DFT results

* ZrV₅CN₅ (space group P3m1), (0001) in-plane biaxial strain of +1%: GFN1-xTB (tight binding) (remark: doubtful: it relaxed to a cell whose proportions differ from the given one's by over 8%) cell volume per atom 9.2 Å3/atom
* wurtzite zinc telluride: PET-OMAD-S (machine-learned potential) cell volume per atom 28.0 Å3/atom; vs observed: volume = 27.59 Å³/atom (diffraction)